DFT results

We ran MACE-MPA-0 (machine-learned potential) on CsH2AsO4 (P21/m) and found that its ΔE_f is -1.53 eV/atom. We ran DFT-PBEsol on Pb2Ti4O9F2 (C2/m) (+1.12% shear strain between [010] and [100]) and found that its calculated band-gap energy is 2.35 eV. Experimentally, unstrained Pb2Ti4O9F2 (C2/m) has an optical gap of 3.0 eV (at an unstated temperature, by diffuse reflectance spectroscopy). When AlSc4YN6 (P4mm) ((001)-plane biaxial strain: +1%) is calculated with DFT-PBEsol, the average volume per atom is 11.5 Å³/atom. We ran PET-OMat-S (machine-learned potential) on BiSb (R3m) (remark: without LO-TO splitting) and found that its maximum zone-center phonon frequency (no LO-TO splitting) is 144 cm^-1. When Ti5C2N3 (I4/mmm) ((110)-plane biaxial strain: +1%) is calculated with GFN1-xTB (tight binding), the average volume per atom is 9.6 Å³/atom. When PdTeSe (C2/m) is calculated with RPBE, the average DOS within approximately ±0.2 eV of the Fermi level is 0.459 states/eV per atom. When ordered ZnS0.5Se0.5 (P-4m2) is calculated with DFT-PBEsol (remark: without LO-TO splitting), the maximum zone-center phonon frequency (no LO-TO splitting) is 286 cm^-1. We ran HSE06@PBE on InGaBN3 (P3m1) and found that its calculated E_g (direct) is 1.808 eV. We ran DFT-PBE on SnZn2SiN4 (Pc) and found that its conduction-band effective mass is 0.18 m₀. When an atomically thin sheet of MgGeBr6 is calculated with DFT-PBEsol, the valence band maximum below the vacuum level is 7.09 eV. We ran DFT-PBEsol on GaPb2SbO6 (P4/mmm) (uniaxial [110] strain of +1.5%) and found that its average volume per atom is 12.6 Å³/atom. We ran DFT (LDA) on MgTl3 (P6_3/mmc) (+3% uniaxial deformation along [11-20], cell otherwise fixed) and found that its E_strain is 1.519 meV per atom and its axial stress under uniaxial loading (tensile positive) is 1.248 GPa. When PbCdO2 (P4/nmm) is calculated with rev-vdW-DF2, the calculated E_g (direct) is 1.673 eV. When SnPbSTe (P4/mmm) is calculated with PET-OMat-S (machine-learned potential), the K_0 is 46 GPa. When Zr2Ga6C (Fm-3m) (on the lattice of Ti2Ga6C) is calculated with DFT-PBEsol, the average DOS within approximately ±0.2 eV of the Fermi level is 0.570 states/eV per atom. We ran DFT (LDA) on Na3OCl (Pm-3m) ((001)-plane biaxial strain: +2%) and found that its average volume per atom is 17.4 Å³/atom. Measurements on unstrained Na3OCl (Pm-3m) find a volume of 18.18 Å³/atom (diffraction). When WSTe (R3m) is calculated with GW (G0W0 from PBE), the calculated band-gap energy is 0.76 eV. We ran GFN1-xTB (tight binding) on GaInPAs (R3m) ((0001)-plane biaxial strain: +0.5%) and found that its average volume per atom is 24.6 Å³/atom. We ran LAK on Ba2AsTaO6 (P4/mmm) (remark: doubtful: it includes the strain energy of another functional's geometry) and found that its ΔE_f is -2.71 eV/atom. We ran r²SCAN+rVV10 on Al2KRbCl8 (Cmmm) and found that its m_h* (harmonic average over directions) is 3.122 m₀. We ran DFT-PBEsol on MnCoSn2 (P6/mmm) and found that its ΔE_f is -0.11 eV/atom. When Ni2AuPtSi2 (P3m1) ((0001)-plane biaxial strain: -1%) is calculated with DFT (LDA), the cell parameter a is 3.797 angstrom, the c-axis lattice parameter is 6.438 angstrom, the ρ is 11.69 g cm⁻³, the mean distance to the closest neighbouring atom is 2.300 angstrom, the shortest Ni nearest-neighbour distance is 2.176 angstrom and the maximum first-shell bond length around nickel is 2.904 angstrom. We ran PET-OMat-S (machine-learned potential) on AlGaNAs (P3m1) and found that its average volume per atom is 16.5 Å³/atom. When hexagonal LaBr3 (P63/m) is calculated with SevenNet-0 (machine-learned potential), the average volume per atom is 32.3 Å³/atom. Experiment gives it a volume of 30.98 Å³/atom (diffraction).